DFT results

PBEsol run on PdGeS [Pca21, No. 29] (remark: without LO-TO splitting) finished: top optical phonon = 347 cm⁻¹
AM05 run on FeTiN [P4/nmm, No. 129], FM configuration finished: net moment = 0.64 μB per atom
HSE06 run on Sc3O [P63/mcm, No. 193] finished: calculated band gap = 0.00 eV
PBEsol run on Al2Ga2ZnMgO8 [Imm2, No. 44], (001) in-plane biaxial strain of -1.5%, no out-of-plane cell relaxation finished: median energy of the optical transitions = 10.97 eV, energy relative to the unstrained cell = 6.572 meV/atom, mean in-plane stress, positive in tension = -6.721 GPa
PBEsol run on Pt4Pd5 [C2/m, No. 12] finished: density of states within about 0.2 eV of the Fermi level = 1.887 states/eV per atom
PET-OMAD-S (machine-learned potential) run on MoLuN2 [R-3m, No. 166] finished: lowest optical phonon at the zone centre (negative if imaginary) = 135.9 cm⁻¹
HISS run on Na3P [Pm-3m] finished: bulk modulus = 15 GPa [experiment: Na3P (hexagonal Na3As-type, P63/mmc): bulk modulus = 26.5 GPa (powder, 300 K, XRD pressure-volume data)]
PBEsol run on AlMn [Pm-3m, No. 221], uniaxial [111] strain of +1.5% finished: lattice constant a = 2.923 Å, density = 5.449 g/cm³, mean distance to the nearest neighbour = 2.521 Å, shortest distance from Al to its first shell of neighbours = 2.521 Å, longest distance from Al to its first shell of neighbours = 2.562 Å, mean transverse strain = -0.331 % [experiment: unstrained AlMn (CsCl type, Pm-3m): a = 2.98 Å; unstrained AlMn (τ (L1_0), P4/mmm): density = 5.2 g/cm³]
HSE06 run on VZr3CN3 [P4/mmm, No. 123], constrained to the Zr3HfCN3 lattice finished: density of states within about 0.2 eV of the Fermi level = 0.241 states/eV per atom, spin polarisation near the Fermi level = 35.28 %, largest spin moment on one atom = 2.156 μB
OFR2 run on MoPd7 [I4/mmm], -0.75% biaxial strain in the (100) plane finished: density of states within about 0.2 eV of the Fermi level = 0.912 states/eV per atom
OFR2 run on HfTiCu [P4/nmm] finished: density of states within about 0.2 eV of the Fermi level = 0.549 states/eV per atom
SevenNet-l3i5 (machine-learned potential) run on Pb4Pt4PdNi3 [Cm, No. 8] finished: energy of formation = -0.02 eV per atom
PBEsol run on PtNb [Pmma, No. 51] finished: density of states within about 0.2 eV of the Fermi level = 0.833 states/eV per atom, mean Fermi velocity = 4.139 10⁵ m/s
r2SCAN+D3(BJ) run on C16H16N2S4 [P-1, No. 2], at a pressure of 4 GPa finished: mean electron mass = 1.58 electron masses
PBEsol run on CrLi2Cl4 [C2/m, No. 12] finished: net moment = 0.00 μB per atom
r2SCAN run on Cu2NiCo3 [P4mm, No. 99] finished: net moment = 1.03 μB per atom
LDA run on In2RuZr6 [P-62m, No. 189] finished: volume = 20.7 Å³ per atom
PBEsol run on PtAg2F6 [P-3m1, No. 164] finished: static permittivity = 11.8
rVV10 run on C16H2Br2F10N4 [P-1, No. 2], at a pressure of 2 GPa finished: volume = 11.0 Å³ per atom [experiment: C16H2Br2F10N4 (P-1) at ambient pressure: volume = 12.45 Å³/atom (100 K, diffraction)]
r2SCAN run on Zr4N [Cmce, No. 64] finished: energy of formation = -0.86 eV per atom
HSE06 run on SrCu2O3 [Cmmm], +3.6% shear strain between [001] and [010] finished: density of states within about 0.2 eV of the Fermi level = 0.192 states/eV per atom
r2SCAN run on GaFe6Ge2 [P-62m, No. 189] (remark: doubtful: it relaxed to a cell whose proportions differ from the given one's by over 8%) finished: density of states within about 0.2 eV of the Fermi level = 0.476 states/eV per atom, spin polarisation near the Fermi level = -54.26 %, largest spin moment on one atom = 2.756 μB
r2SCAN run on BaCuTe2 [P4/nmm], -0.5% biaxial strain in the (001) plane finished: lattice constant a = 4.885 Å, lattice constant c = 10.35 Å, density = 6.136 g/cm³, mean distance to the nearest neighbour = 2.832 Å, shortest distance from Cu to its first shell of neighbours = 2.549 Å, longest distance from Cu to its first shell of neighbours = 2.713 Å
r2SCAN run on Nb2Ta2Ti2C3 [C2/m, No. 12] finished: energy of formation = -0.70 eV per atom